Calculated properties

Compound & Space group & System & measured & Theory & Remark & Result \\
\hline
triclinic VMo$_{2}$S$_{4}$ & P$\bar{1}$ & vanadium-site chromium (Cr$_{V}$), 1 out of 4 & - & PBEsol & doubtful: the cells may differ in a second way, such as a distortion that only some of them made, so their differences needn't come from the stated change & density of states N(E) averaged over approximately E$_{F}$ ± 0.4 eV 0.491 states/eV per atom \\
ScTaAu8 & P4/m & - & - & HISS+SOC & - & computed energy band gap 0.00 eV \\
rhombohedral PtNi$_{3}$O$_{6}$ & R3 & nickel-site palladium (PdNi) (site 3 of 3), 1 out of 12 & - & r2SCAN & - & net spin magnetization integrated over the cell 0.000 μ_B; maximum local spin moment 1.662 μ_B \\
trigonal Au$_{4}$AgCu$_{2}$Sn$_{5}$ & P3m1 & neutral antisite silver on the tin sublattice (AgSn) (site 5 of 5), 36-atom host supercell & - & r2SCAN & - & mean radial displacement of the defect's first coordination shell (positive outward) 0.004 Å; largest atomic shift in the host crystal 0.111 Å \\
Mg2CuTeO6 & P1 & neutral O vacancy (site 5 of 6), 30-atom cell, from the pure elements & - & MACE-MPA-0 (machine-learned potential) & - & E$_{f}$ 2.83 eV \\
monoclinic Ba$_{4}$Se$_{2}$IBr & P2/m & selenium-site tellurium (TeSe) (site 2 of 2), 1 out of 8 & - & r²SCAN+D3(BJ)-ATM & - & density of states N(E) averaged over approximately E$_{F}$ ± 0.4 eV 0.439 states/eV per atom \\
monoclinic Nb$_{4}$AsP$_{3}$ & Cm & arsenic-site antimony (SbAs) (site 1 of 2), 1 out of 4 & - & r2SCAN & - & substitutional energy 1.77 eV \\
tetragonal HfTiAl$_{2}$ & P4/mmm & hafnium-site sodium (NaHf), 1 out of 8 & - & r2SCAN & - & substitutional energy 2.14 eV \\
BaZrN$_{2}$ & - & film with its surfaces parallel to the (100) planes, ~10 Å thick, outermost Ba replaced by Pb & - & vdW-DF3-opt2 & - & valence band maximum below the vacuum level 4.24 eV \\
Hf2MoGa5 & I4/mmm & neutral N interstitial, 32-atom cell, from the pure elements & - & PET-OMat-S (machine-learned potential) & - & E$_{f}$ 0.14 eV \\
cubic Ca$_{6}$TiO$_{8}$ & Fm$\bar{3}$m & neutral copper interstitial (Cu$_{i}$), 30-atom host supercell & - & r2SCAN & - & net spin magnetization integrated over the cell 1 μ_B; maximum local spin moment 0.214 μ_B \\
monoclinic Au$_{3}$Sn$_{2}$Ge$_{2}$(110) surface & C2/m & slab thickness = 11.3 Å & - & PBEsol & - & density of states N(E) averaged over approximately E$_{F}$ ± 0.2 eV 0.405 states/eV per atom \\
LaIrZn & - & film with its surfaces parallel to the (11$\bar{2}$0) planes, ~11 Å thick, outermost Ir replaced by Pt & - & HSE06 & doubtful: this k-mesh is coarse for a metal & work function φ 3.32 eV \\
tetragonal ScPd$_{14}$Au & P4/mmm & - & - & PBEsol & - & density of states N(E) averaged over approximately E$_{F}$ ± 0.4 eV 1.334 states/eV per atom \\
hexagonal Tl$_{3}$CO$_{3}$F & P6$_{3}$/m & carbon-site silicon (SiC), 1 out of 4 & - & vdW-DF-C09 & - & computed largest energy gap near the Fermi level 2.322 eV; computed ε(lowest unoccupied) − ε(highest occupied) 2.322 eV \\
tetragonal Mg$_{3}$Au$_{2}$In & P4/mmm & - & - & LDA & - & V/N 18.4 Å³ per atom \\
hexagonal Tl$_{3}$PO$_{4}$ & P6$_{3}$ & - & a = 8.369, c = 5.111 Å & r2SCAN & - & cell length a 8.527 Å; lattice constant c 5.088 Å \\
hexagonal close-packed Ru & - & arsenic on a lattice site (AsRu), 1 out of 36 & - & r2SCAN & - & cell length a 2.705 Å; lattice constant c 4.270 Å; avg. dopant–NN distance (12 neighbors) 2.710 Å; change in cell volume per atom 0.316 % \\
tetragonal MnFe$_{3}$Co$_{2}$Si$_{2}$ & P$\bar{4}$m2 & - & - & PBEsol & - & V/N 10.6 Å³ per atom \\
monoclinic Cs$_{3}$GaAs$_{2}$ & C2/c & - & Cs3GaAs2 (P21/c): volume = 40.30 Å³/atom (diffraction) & PBEsol & - & V/N 43.5 Å³ per atom \\
rhombohedral In$_{7}$Te$_{10}$ & R32 & tellurium-site lead (PbTe) (site 4 of 5), 1 out of 20 & - & r2SCAN & - & avg. dopant–NN distance (3 neighbors) 2.986 Å; change in cell volume per atom -1.431 % \\
orthorhombic Co$_{3}$PdNi & Cmcm & - & - & HSE06 & - & net spin moment 1.39 Bohr magnetons per atom \\
Y2C3N6 & C2/m & Be substituting for C (site 2 of 2), 1 in 9 & - & r2SCAN & doubtful & net spin magnetization integrated over the cell 2 μ_B; maximum local spin moment 0.711 μ_B \\
monoclinic Si$_{8}$Ge$_{3}$C$_{3}$Sn$_{2}$ & Pm & - & - & PET-OMat-S (machine-learned potential) & - & incompressibility 90 GPa \\
tetragonal In$_{2}$AlPAs$_{2}$(100) surface & I$\bar{4}$m2 & slab thickness = 4.2 Å & - & SCAN+rVV10 & - & computed lowest direct bandgap 1.891 eV \\
rhombohedral IrAlF$_{6}$(10$\bar{1}$0) surface & R$\bar{3}$ & slab thickness = 7.1 Å & - & r²SCAN+rVV10 & - & electron affinity χ 6.47 eV \\
perovskite LaTiO$_{3}$ & Pnma & titanium-site silver (AgTi), 1 out of 8 & - & LDA & - & density of states N(E) averaged over approximately E$_{F}$ ± 0.4 eV 0.408 states/eV per atom \\
Na3MoCl6 & P-31c & - & a = 6.871, c = 12.253 Å (293 K, diffraction) & r2SCAN & - & cell length a 6.849 Å; lattice constant c 12.28 Å \\
SrIrGe3 & Fmm2 & - & - & r2SCAN & - & V/N 20.3 Å³ per atom \\
trigonal In$_{3}$AlSb$_{4}$ & P3m1 & - & - & HSE06 & - & computed lowest direct bandgap 0.670 eV \\
monoclinic SnGe$_{4}$Te$_{5}$(010) surface & Cm & slab thickness = 6.3 Å & - & HSE06@PBE & - & computed energy band gap 0.65 eV \\
WNi7 & P-6m2 & neutral W-on-Ni antisite (site 3 of 3), 24-atom cell, W-rich & - & PBEsol & - & E$_{f}$ 0.61 eV \\